Calculated properties

rock-salt MgS (space group Fm-3m) by GGA-PBEsol → mean atomic volume 17.4 Å³ per atom; vs experiment: volume 17.61 Å³/atom (diffraction)